- Ba2Zn3Sn (space group Pmm2): GGA-PBEsol calculated Eg 0.00 eV
- TiGeO4 (space group P21/c): DD-r²SCANH calculated Eg 3.44 eV
- Ba3NiO4 (space group I4/mmm), on the lattice of Ba3PtO4: HSE calculated Eg 3.48 eV
- Al2In2PAs3 (space group P3m1), -2.4% biaxial strain in the (10-10) plane: DD-RSH-CAM calculated Eg 1.73 eV
- CdSb2PbO6 (space group R3): DSH calculated Eg 3.20 eV
- boron monoselenide (BSe) (space group R3m): rev-vdW-DF2 calculated Eg 1.75 eV
- LaLi2AgP2 (space group P-3m1), +3% uniaxial strain along [0001], other dimensions held: evGW0@r²SCAN calculated Eg 0.66 eV
- BiLiSr (space group P63/mmc): B1WC calculated Eg 1.19 eV
- Ac4Se3STe2 (space group Cm): HSE calculated Eg 2.70 eV
- BaLa2Hg3 (space group P4/mmm), on the lattice of CaLa2Hg3: HSE calculated Eg 0.00 eV
- Sn2CdZnP3Sb (space group P1): HSE calculated Eg 0.91 eV
- AuAgRh2Hf8 (space group I4/mmm): GGA-PBEsol calculated Eg 0.00 eV
- AlLu (space group Pm-3m), -0.8% uniaxial strain along [001]: r²SCAN calculated Eg 0.00 eV
- Hg3ZnTe4 (space group R3m), on the lattice of CdHg3Te4: revM06 calculated Eg 1.38 eV
- ZnMgTe2 (space group Pmc21): HSE calculated Eg 2.56 eV
- Bi2CuAgSe4 (space group I-4), at 4 GPa: HSE calculated Eg 1.03 eV
- Na2Li2CaP2 (space group R-3m), -0.8% uniaxial strain along [1-100]: HSE calculated Eg 1.88 eV
- Ag2S3Mo3O16 (space group C2): GW (G0W0 from r²SCAN) calculated Eg 4.14 eV
- BaRbAs (space group F-43m), on the lattice of RbBaP: SCAN0 calculated Eg 2.25 eV
- Be2PN3 (space group Cmc21), at 10 GPa: HSE calculated Eg 6.31 eV
- Al2Ga3N5 (space group I-4m2): r²SCANh calculated Eg 3.68 eV; vs experimental value: Al0.4Ga0.6N (alloy, wurtzite, P63mc): band gap 4.22 eV (film, 295 K, optical transmission)
- TiMoSSe3 (space group P3m1): HSE06+D3(BJ) calculated Eg 0.00 eV
- FeMoWNb (space group Imm2): HSE calculated Eg 0.00 eV
- CdI2-type germanium diiodide: SCAN0 calculated Eg 3.31 eV; vs experimental value: band gap 2.59 eV (optical measurement)
- Al4AuPt5Ca2 (space group Cmmm), +1.5% uniaxial strain along [001], other dimensions held: GGA-PBEsol calculated Eg 0.00 eV
- V (space group Im-3m), +0.75% uniaxial strain along [111]: HSE calculated Eg 0.00 eV; vs experimental value: unstrained V (Im-3m): band gap 0 eV (a metal, no gap)
- Al2BeTeSe3 (space group P1): HSE calculated Eg 2.73 eV
- ZnNaAs (space group P63/mmc): HSE calculated Eg 1.32 eV
- Y3CdAl3Ge2 (space group P-62m): HSE calculated Eg 0.00 eV
- ScSbO4 (space group Cmmm), +1.6% uniaxial strain along [010]: HSE calculated Eg 3.41 eV
- chalcopyrite zinc tin nitride, +2% uniaxial strain along [001], other dimensions held: vdW-DF3-opt2 calculated Eg 0.00 eV
- TlPS3 (space group Immm): revPBE0 calculated Eg 3.60 eV